Calculated properties

HP3-SiS₂, -1.5% uniaxial strain along [100] by PBE => energy relative to the unstrained cell 0.509 meV/atom, uniaxial stress, positive in tension -0.474 GPa
SC16 GaAs, at 3 GPa by PET-OMAD-S (machine-learned potential) => volume 20 Å³/atom; vs measured: GaAs (F-43m) at ambient pressure: volume = 22.59 Å³/atom (diffraction)
Fe6SnGe2Si3 in P3m1, +1.2% uniaxial strain along [0001] by SevenNet-0 (machine-learned potential) => volume 14 Å³/atom
SnSi₆C₇ in No. 119, -1% biaxial strain in the (001) plane by PET-OMat-S (machine-learned potential) => energy relative to the unstrained cell 2.723 meV/atom, mean in-plane stress, positive in tension -3.951 GPa
Na2TaVO6 in Fm-3m, at 12 GPa by PBEsol => lowest optical phonon at the zone centre (negative if imaginary) -215.1 cm⁻¹
ordered Mg₀.₅Zn₀.₅Al₂O₄ in No. 8 by SevenNet-l3i5 (machine-learned potential) => bulk modulus 185 GPa
RuH₃ in No. 167 by revPBE => net magnetic moment 0.1 μB/atom
ordered Ge₀.₂₅Si₀.₇₅ in No. 31, -1.5% biaxial strain in the (010) plane by SevenNet-l3i5 (machine-learned potential) => volume 21 Å³/atom
SrMg₂Bi₂ in No. 164 by PBE0@PBE => theoretical smallest direct gap 1.624 eV
Ni3CuIn2 in P-6m2, at 6 GPa by PBE => density of states within about 0.2 eV of the Fermi level 0.500 states/eV per atom
K₄AgAuBi₂ in No. 12, +1% biaxial strain in the (100) plane by PBE+D3(BJ) (remark: doubtful) => hole mass (harmonic mean over directions) 1.316 m_e
GeSi5 in Imm2 by PBEsol => lattice constant a 3.876 Å, lattice constant b 11.62 Å, lattice constant c 5.475 Å, density 2.869 g/cm³, mean distance to the nearest neighbour 2.361 Å, shortest distance from Ge to its first shell of neighbours 2.396 Å
ordered W₀.₅Mo₀.₅S₂, ultrathin sheet, -0.5% biaxial strain in its plane by Stillinger-Weber (force field) => energy relative to the unstrained cell 0.641 meV/atom, mean in-plane stress, positive in tension -0.742 N/m
SnSi2O6 in C2, +2% uniaxial strain along [100], other dimensions held by LDA => mean distance to the nearest neighbour 1.654 Å, shortest distance from Si to its first shell of neighbours 1.615 Å, longest distance from Si to its first shell of neighbours 1.633 Å
ordered Si₀.₅Ge₀.₅ in No. 8 by PBEsol => shortest distance from Si to its first shell of neighbours 2.368 Å, longest distance from Si to its first shell of neighbours 2.421 Å
CPb₃ in No. 115, +3% biaxial strain in the (001) plane, other dimensions held by PBEsol => mean distance to the nearest neighbour 2.571 Å, shortest distance from C to its first shell of neighbours 2.297 Å, longest distance from C to its first shell of neighbours 2.297 Å